Simulation summary

InAl2BAs4 (R3m) | GFN1-xTB (tight binding) | atomic volume 20.6 Å3/atom
Mg2InVO6 (Cc), (001) biaxial strain, ε = +2% | r2SCAN | atomic volume 12.1 Å3/atom
TaW6 (Fmmm), (010) biaxial strain, ε = -1% | PBE | atomic volume 16.2 Å3/atom
ordered Zn0.25Cd0.75S (P1) | Stillinger-Weber (force field) | atomic volume 23.5 Å3/atom
NiAu2O4 (I41/a), (001) biaxial strain, ε = -1% | PBE | atomic volume 12.1 Å3/atom
alpha-MnSO4 | PET-OMat-S (machine-learned potential) | atomic volume 12.6 Å3/atom; vs lab value: volume 12.09 Å³/atom (diffraction)
LaAu2Si2 (I4/mmm) | CHGNet 0.3.0 (machine-learned potential) | atomic volume 19.9 Å3/atom; vs lab value: volume 19.15 Å³/atom (diffraction)
BaCu2O2 (I41/amd), (100) biaxial strain, ε = -3% | CHGNet 0.3.0 (machine-learned potential) | atomic volume 16.3 Å3/atom; vs lab value: unstrained BaCu2O2 (I41/amd): volume 16.48 Å³/atom (diffraction)
GaSb-I | PET-OMat-S (machine-learned potential) | atomic volume 30.0 Å3/atom
1T-TaSe2, (0001) biaxial strain, ε = -0.75% | PBE+D3(BJ) | atomic volume 20.7 Å3/atom; vs lab value: unstrained TaSe2 (P63/mmc): volume 21.75 Å³/atom (diffraction)
CoNiSbI (P3m1) | PBEsol | atomic volume 17.6 Å3/atom
GaAl2N3 (Cm), +3.6% biaxial strain in the (001) plane | PBE | atomic volume 11.5 Å3/atom
LaPb2TaO6 (C2/m), -1.5% biaxial strain in the (001) plane | PBEsol | atomic volume 15.1 Å3/atom
PrPt4In (F-43m), (001) biaxial strain, ε = +0.5% | MACE-MPA-0 (machine-learned potential) | atomic volume 19.3 Å3/atom
ordered Mg0.5Zn0.5Se (P3m1) | MACE-MPA-0 (machine-learned potential) | atomic volume 25.5 Å3/atom
zincblende CdS (F-43m), (001) biaxial strain, ε = +3% | LDA | atomic volume 24.4 Å3/atom; vs lab value: unstrained CdS (F-43m): volume 24.81 Å³/atom (diffraction)